DFT results

Nb2C (P-3m1), at 12 GPa by PBE (remark: doubtful) → direction-averaged ωp 3.311 eV, bare c-axis plasma frequency ωp,c 3.328 eV, direction-averaged ρλ 18.66 10⁻¹⁶ Ω m², ρλ product along [001] 19.02 10⁻¹⁶ Ω m²
B2 RhAl (No. 221) by PBEsol → direction-averaged ωp 4.908 eV, direction-averaged ρλ 17.10 10⁻¹⁶ Ω m², Voigt-Reuss-Hill Poisson ratio ν_VRH 0.297, longitudinal acoustic velocity (polycrystalline average) 6.501 km s⁻¹, isotropic aggregate VS 3.496 km s⁻¹, Debye characteristic temperature from elastic data 492.6 K
Ni (Fm-3m), no spin by RPBE → direction-averaged ωp 6.024 eV, direction-averaged ρλ 3.199 10⁻¹⁶ Ω m², total energy minus that of the run with ferromagnetic starting moments 62.37 meV per Ni atom [lab value: Ni (Fm-3m): plasma energy = 4.9 eV, product of resistivity and mean free path = 18.3 10⁻¹⁶ Ω m² (film, 295 K, by Fuchs' model, Fuchs-Sondheimer fit of resistivity against thickness)]
NbTaCr2N2 (P4mm) by PBE (remark: doubtful) → direction-averaged ωp 5.655 eV, ħω_p,ab 6.740 eV, bare c-axis plasma frequency ωp,c 2.260 eV, direction-averaged ρλ 10.06 10⁻¹⁶ Ω m², resistivity–mean free path product in the basal plane 7.250 10⁻¹⁶ Ω m², ρλ product along [001] 44.53 10⁻¹⁶ Ω m²
B1 LaSb by PBEsol (remark: doubtful) → direction-averaged ωp 1.726 eV, direction-averaged ρλ 88.03 10⁻¹⁶ Ω m²
TiTaRu2 (No. 225) by PBE → direction-averaged ωp 4.877 eV, direction-averaged ρλ 9.687 10⁻¹⁶ Ω m², Voigt-Reuss-Hill Poisson ratio ν_VRH 0.357, longitudinal acoustic velocity (polycrystalline average) 5.340 km s⁻¹, isotropic aggregate VS 2.515 km s⁻¹, Debye characteristic temperature from elastic data 339.3 K
SrAl4 (No. 139) by PBEsol → direction-averaged ωp 4.403 eV, ħω_p,ab 5.030 eV, bare c-axis plasma frequency ωp,c 2.746 eV, direction-averaged ρλ 20.39 10⁻¹⁶ Ω m², resistivity–mean free path product in the basal plane 16.20 10⁻¹⁶ Ω m², ρλ product along [001] 42.32 10⁻¹⁶ Ω m²